Simulation summary

GaB3N2P2 [Imm2]; rev-vdW-DF2; V/N: 14 Å3/atom
V2Pt3Zn [P4/mmm]; DFT-PBEsol; V/N: 14 Å3/atom
InGa2Al2P5 [I-4m2]; DFT-PBEsol; V/N: 21 Å3/atom
Sn2GaO [R3m]; HISS; V/N: 21 Å3/atom
hexagonal LiZnSb; PET-OMat-S+D3(BJ) (machine-learned potential); V/N: 20 Å3/atom
V2PdN [R-3m]; DFT (LDA); V/N: 11 Å3/atom
SnHfSi2O8 [Cmmm]; DFT-PBEsol; V/N: 10 Å3/atom
L10 CoPt, [001] axis strained uniaxially by -1%; TM; V/N: 13 Å3/atom [measured: unstrained CoPt (P4/mmm): volume 13.34 Å³/atom (diffraction)]
Mg3Cu4Al [P4/mmm]; optB86b-vdW; V/N: 15 Å3/atom
CsTlIn2Br4 [P2/m]; PET-OMat-S (machine-learned potential); V/N: 41 Å3/atom
InGeTe2 [R-3m]; DFT (r2SCAN); V/N: 28 Å3/atom
Na2GeCl4 [Cmmm]; hybrid DFT (HSE06); V/N: 26 Å3/atom
Sn7Ge [Cm], under 4 GPa; hybrid DFT (HSE06); V/N: 31 Å3/atom
Zr2Si2TeSe [P4mm], (110) in-plane biaxial strain of -1%; PET-OMAD-S (machine-learned potential); V/N: 19 Å3/atom
Cr2Pt3 [I4/mmm]; DFT-PBEsol; V/N: 14 Å3/atom
Rb2ZnO2 [I4/mmm]; SevenNet-0 (machine-learned potential); V/N: 25 Å3/atom [measured: Rb2ZnO2 (P21/c): volume 21.15 Å³/atom (diffraction)]
HfTiNi2Ge2 [R3m]; DFT (LDA); V/N: 15 Å3/atom
Ru3Zn [I4/mmm]; r2SCAN+SOC; V/N: 13 Å3/atom
MgZnAl [Imma]; hybrid DFT (HSE06); V/N: 18 Å3/atom
Ga2AlNSb2 [I-4m2]; PET-OMat-S (machine-learned potential); V/N: 21 Å3/atom
HfZrSi4C6 [Cm]; hybrid DFT (HSE06); V/N: 12 Å3/atom
Cd2TeSe [P-4m2]; bond-order (force field); V/N: 31 Å3/atom
SrPtSi3 [I4mm]; AM05; V/N: 18 Å3/atom
Lu6TeS12 [R-3]; hybrid DFT (HSE06); V/N: 23 Å3/atom